Computed values

formula  symmetry  method  remark  result  lab value
RbPSe6  Pca2_1, #29  HSEsol  -  cell parameter a 11.798 Å; cell parameter along the b axis 6.855 Å; cell length c 11.381 Å  a = 11.776, b = 6.858, c = 11.46 Å (293 K, diffraction, on the paper's own axes)
tetragonal AuCsBr3 perovskite  -  r2SCAN+D4  -  cell parameter a 7.739 Å; cell length c 11.410 Å  a = 7.787 Å (tetragonal distorted perovskite, single crystal, 298 K, single-crystal X-ray diffraction)
In3Gd  Pm-3m, #221  LAK  -  cell parameter a 4.737 Å  a = 4.607 Å (single crystal, 295 K, X-ray diffraction)
phenakite-type BeLi2F4  -  HSEsol  -  cell parameter a 13.211 Å; cell length c 8.828 Å  a = 13.281, c = 8.888 Å (X-ray diffraction)
La3LuSe6  Pnnm  optB88-vdW  -  cell parameter a 14.744 Å; cell parameter along the b axis 17.756 Å; cell length c 4.182 Å  a = 14.62, b = 17.574, c = 4.154 Å (single crystal, 193 K, single-crystal X-ray diffraction, on the paper's own axes)
SnAg2BaS4  I222, #23  PBEsol  -  cell parameter a 6.763 Å; cell parameter along the b axis 7.105 Å; cell length c 8.083 Å  a = 6.885, b = 7.122, c = 8.136 Å (single crystal, single-crystal X-ray diffraction, on the paper's own axes)
MnLiPO4  Pnma, #62  r2SCAN+rVV10  -  cell parameter a 10.356 Å; cell parameter along the b axis 6.076 Å; cell length c 4.702 Å  a = 10.419, b = 6.088, c = 4.73 Å (150 K, four-circle X-ray diffraction, on the paper's own axes)
zircon-type TmPO4  -  revTPSS  -  cell parameter a 6.840 Å; cell length c 5.957 Å  a = 6.848, c = 5.994 Å (zircon)
hexagonal GeO2  -  SCAN  -  cell parameter a 4.968 Å; cell length c 5.668 Å  a = 4.987, c = 5.652 Å (α-quartz type, 299 K)
rock salt YN  -  B3LYP  -  cell parameter a 4.925 Å  a = 4.877 Å (NaCl type, 296 K)
B27 TiSi  -  vdW-DF2  -  cell parameter a 6.686 Å; cell parameter along the b axis 3.682 Å; cell length c 5.070 Å  a = 6.55, b = 3.64, c = 4.99 Å (published cell of synthetic TiSi, on the paper's own axes)
orthorhombic Ba2SiO4  -  vdW-DF3-opt2  -  cell parameter a 7.499 Å; cell parameter along the b axis 5.778 Å; cell length c 10.215 Å  a = 7.507, b = 5.811, c = 10.22 Å (powder XRD, on the paper's own axes)
Li2SO4·H2O  P2_1, #4  r2SCAN  -  cell parameter a 5.460 Å; cell parameter along the b axis 4.826 Å; cell length c 8.144 Å  a = 5.448, b = 4.834, c = 8.141 Å (single crystal, 90 K, single-crystal X-ray diffraction, on the paper's own axes)
NaAsS2  P2_1/c, #14  HSE06+D3  -  cell parameter a 5.696 Å; cell parameter along the b axis 10.990 Å; cell length c 5.459 Å; unit-cell angle β 93.75 degrees  -
L21 SnMnNi2  -  PBE  -  cell parameter a 6.060 Å  a = 6.059 Å (D0_3)
Cs2W3O12Te  P6_3, #173  SCAN  -  cell parameter a 7.325 Å; cell length c 12.487 Å  a = 7.328, c = 12.408 Å (296 K, diffraction)
galena (PbS)  -  PBE  -  cell parameter a 6.008 Å  a = 5.93 Å (single crystal, 300 K)
LaPO4  P21/c  HSE06+D3  -  cell parameter a 6.454 Å; cell parameter along the b axis 7.032 Å; cell length c 8.222 Å; unit-cell angle β 126.49 degrees  a = 6.839, b = 7.075, c = 6.508 Å (monazite, P21/n setting, powder XRD, on the paper's own axes)
alpha-quartz-type GaAsO4  P3121  PBE0  -  cell parameter a 5.085 Å; cell length c 11.491 Å  a = 5 Å (low quartz type)
Heusler GaHfNi2  -  OFR2  -  cell parameter a 6.001 Å  a = 6.045 Å (diffraction)
CuF  F-43m  r2SCANh  -  cell parameter a 4.786 Å  -
In2Na2GeS6  Cc, #9  BEEF-vdW  -  cell parameter a 12.377 Å; cell parameter along the b axis 7.965 Å; cell length c 12.605 Å; unit-cell angle β 108.71 degrees  a = 12.165, b = 7.821, c = 12.236 Å (single crystal, 293 K, single-crystal X-ray diffraction, on the paper's own axes)
BaEr2CuO5  Pnma  HSEsol  -  cell parameter a 11.938 Å; cell parameter along the b axis 5.558 Å; cell length c 7.004 Å  a = 12.12, b = 5.613, c = 7.093 Å (diffraction, on the paper's own axes)
BiSbTeSe2  R3m, #160  revPBE  it relaxed far from the starting structure  cell parameter a 4.244 Å; cell length c 38.774 Å  a = 4.16, c = 29.41 Å (powder XRD of crushed crystals)